## Na2NiZnO4 (P2/m), -2.4% uniaxial strain along [100]
PBEsol results
mean atomic volume: 10 Å³ per atom

## Ag2GeS3 (Cmc21)
vdW-DF3-opt2 results
mean atomic volume: 22 Å³ per atom
observed: volume = 22.06 Å³/atom (diffraction)

## intermetallic VPt (Pm3̄m, No. 221)
rSCAN results
mean atomic volume: 15 Å³ per atom
observed: VPt (P4/mmm): volume = 14.08 Å³/atom (diffraction)

## intermetallic Zr₄ZnAg₃In₄ (Imm2, No. 44)
PET-MAD-S 1.6 (machine-learned potential) results
mean atomic volume: 20 Å³ per atom

## intermetallic IrRh₂Al₃ (Cmmm, No. 65)
vdW-DF3-opt2 results
mean atomic volume: 13 Å³ per atom

## intermetallic VNi₆Bi (P4/mmm, No. 123), ε_biax = -3% in the (001) plane
N12 results
mean atomic volume: 12 Å³ per atom

## Mg3ZnO4 (P-43m), at 16 GPa
PET-OMAD-S (machine-learned potential) results
mean atomic volume: 11 Å³ per atom

## manganese iron silicide MnFeSi₈ (Cmmm, No. 65)
PBEsol results
mean atomic volume: 14 Å³ per atom

## intermetallic Nb₁₀CoRh (C2/m, No. 12), ε_biax = +1.5% in the (100) plane
r2SCAN results
mean atomic volume: 17 Å³ per atom

## scandium nitride Sc₃N₂ (P3̄m1, No. 164), ε_biax = +1% in the (0001) plane
HSE06 results
mean atomic volume: 14 Å³ per atom

## MgLiVO4 (Cmcm), at 5 GPa
r2SCAN results
mean atomic volume: 10 Å³ per atom
observed: MgLiVO4 (Cmcm) at ambient pressure: volume = 10.80 Å³/atom (293 K, diffraction)

## B₂CO (I4̄2d, No. 122)
PBEsol results
mean atomic volume: 6 Å³ per atom